First-principles data

With DFT (LDA), we obtain for ordered Si0.5Ge0.25Sn0.25 [#8] (-0.5% uniaxial strain along [100]) a calculated band gap of 0.00 eV.
With LDA+U, we obtain for Fe2OF3 [#63] (+1% biaxial strain in the (001) plane) (remark: not the ground state; doubtful) a density of states within about 0.4 eV of the Fermi level of 0.308 states/eV per atom and a spin polarisation near the Fermi level of -100 %.
Calculations on BiFeO3 [#161] (spins ferromagnetic) with DFT (PBEsol) yield a density of states within about 0.2 eV of the Fermi level of 0.587 states/eV per atom, a spin polarisation near the Fermi level of -63.71 % and a largest spin moment on one atom of 2.596 μB. As measured, BiFeO3 (R3c) has an ordered moment of 3.9 μB (for Fe, give or take 0.2, including the spin that spreads onto neighbouring oxygen, at 5 K, by inelastic neutron scattering, on a single crystal).
Calculations on fcc Cu with DFT (r2SCAN) yield a bulk modulus of 161 GPa. Experiment gives it a bulk modulus of 137.8 GPa.
Calculations on KHAs2O6 [#14] (+3.6% biaxial strain in the (100) plane) with PET-OMat-S (machine-learned potential) yield an energy relative to the unstrained cell of 6.214 meV/atom and a mean in-plane stress, positive in tension of 1.838 GPa.
Calculations on ordered Si2.5Ge0.5N4 [#6] (+3% biaxial strain in the (001) plane) with DFT (PBE) yield a mean electron mass of 0.45 m_e.
Calculations on Ga4PAs3 [Pmm2] (on the lattice of Al4PAs3) with MACE-MPA-0 (machine-learned potential) yield a lowest optical phonon at the zone centre (negative if imaginary) of 73.74 cm⁻¹.
With PET-OMat-S (machine-learned potential), we obtain for TiWAl6 [#12] a bulk modulus of 123 GPa.
With DFT (PBE), we obtain for WMoN2 [P-3m1] (-1.5% biaxial strain in the (0001) plane) a calculated band gap of 0.00 eV.
With DFT (PBE), we obtain for Ba3SiSe [P3m1] (remark: without LO-TO splitting) a top optical phonon of 215 cm-1.
With optB88-vdW, we obtain for fcc Pd an elastic constant C44 of 69.20 GPa. Measurements on Pd (Fm-3m) find a C44 of 71.73 GPa (single crystal, 300 K).
With PET-OMat-S (machine-learned potential), we obtain for ordered Zr0.125Ti0.875N [#12] (-0.5% biaxial strain in the (001) plane) a volume of 9.9 Å³/atom.